crystal  symmetry  system  theory  remark  highest Γ-point phonon frequency [1/cm]  measured
vanadium nitride (V8N5)  Cmmm  -  PET-OMat-S (machine-learned potential)  without LO-TO splitting  698  -
cinnabar-type mercury(II) telluride  -  (0001) plane strained biaxially by +2.25%, remaining dimensions unchanged  PET-MAD-S 1.6 (machine-learned potential)  without LO-TO splitting  182  HgTe (zinc blende, F-43m): highest zone-centre phonon = 116 cm⁻¹ (film, 1.5 K, resonant Raman scattering)
CuAu-ordered Ga2PAs  P-4m2  +1% [001] uniaxial strain  PBEsol  without LO-TO splitting  342  -
In2B2PSbAs2  C2  -  PET-OMAD-S (machine-learned potential)  without LO-TO splitting  657  -
manganese palladium germanide (MnPd2Ge)  Fm-3m  at the lattice parameters of MnCo2Ge  PET-OMat-S (machine-learned potential)  without LO-TO splitting  319  -
CuAu-I ordered GaInAs2  -  (001) biaxial strain, ε = +0.75%  PBE  without LO-TO splitting  220  -
Au-In-Sn compound Au3In2Sn  C2/m  -  PET-OMat-S (machine-learned potential)  without LO-TO splitting  147  -
hexagonal rhenium diboride  P63/mmc  -  PBEsol  without LO-TO splitting  797  -
platinum cobalt silicide (PtCo5Si3)  Amm2  -  PET-OMat-S (machine-learned potential)  without LO-TO splitting  466  -
ZrSrB4C4  P4/m  -  PET-OMAD-S (machine-learned potential)  without LO-TO splitting  1342  -
AgI (silver monoiodide)  Fm-3m  -  GFN1-xTB (tight binding)  without LO-TO splitting  52  AgI (P63mc): highest zone-centre phonon = 112 cm⁻¹ (nanostructure, Raman scattering)
B2 ZnLa  -  (111) biaxial strain, ε = -3%  r2SCAN  without LO-TO splitting  136  -
CuNaB2Te4  I422  -  PET-OMat-S (machine-learned potential)  without LO-TO splitting  602  -
SnGe3O8  Cmmm  -  PBE  without LO-TO splitting  773  -
2H-aluminum monophosphide  -  -  revPBE+D3(BJ)  without LO-TO splitting  451  -
ZrSi2C2Sn  P3m1  -  PET-OMat-S (machine-learned potential)  without LO-TO splitting  864  -
MoWS2Se2  -  freestanding sheet, uniaxial ε = +0.8% along the shortest lattice translation  Stillinger-Weber (force field)  without LO-TO splitting  466  -
strontium aluminum silicide (SrAl2Si2)  P-3m1  -  PBEsol  without LO-TO splitting  368  -
HgSnSeTe  Ima2  -  SevenNet-0 (machine-learned potential)  without LO-TO splitting  149  -
sodium lithium tantalum oxide (NaLiTa2O6)  R32  -  PBE  without LO-TO splitting  903  -
Pd6MnO8  Fm-3m  -  PET-OMat-S (machine-learned potential)  without LO-TO splitting  478  -
LiBTe2  R3m  -  PBE  without LO-TO splitting  584  -
cadmium zinc selenide (CdZnSe2)  R3m  (0001) biaxial strain, ε = +4.5%  SevenNet-l3i5 (machine-learned potential)  without LO-TO splitting  193  -
lithium indium iridium oxide (LiInIr4O8)  F-43m  -  SevenNet-0 (machine-learned potential)  without LO-TO splitting  461  -
ZnHgSTe  Pmm2  +4.5% shear strain between [100] and [001]  Stillinger-Weber (force field)  without LO-TO splitting  418  -
GaBCO  -  freestanding sheet  LDA  without LO-TO splitting  1019  -
Zn2PbS2Se  P3m1  -  PET-MAD-S 1.6 (machine-learned potential)  without LO-TO splitting  312  -
cubic perovskite barium metatitanate  -  +0.5% [110] uniaxial strain  rigid-ion Morse (force field)  without LO-TO splitting  643  unstrained BaTiO3 (tetragonal perovskite, P4mm): highest zone-centre phonon = 520 cm⁻¹ (powder, 300 K, Raman spectroscopy)
SnGeHfZrO6  R3m  -  MACE-MPA-0 (machine-learned potential)  without LO-TO splitting  741  -
Co-Pt-Ni compound CoPtNi2  C2/m  -  PET-OMat-S (machine-learned potential)  without LO-TO splitting  256  -
Cu2CdTiS4  I-42m  -2.25% biaxial strain in the (110) plane, other dimensions held  PBEsol  without LO-TO splitting  438  -
Co-Cu compound Co3Cu  C2/m  -  MACE-MPA-0 (machine-learned potential)  without LO-TO splitting  260  -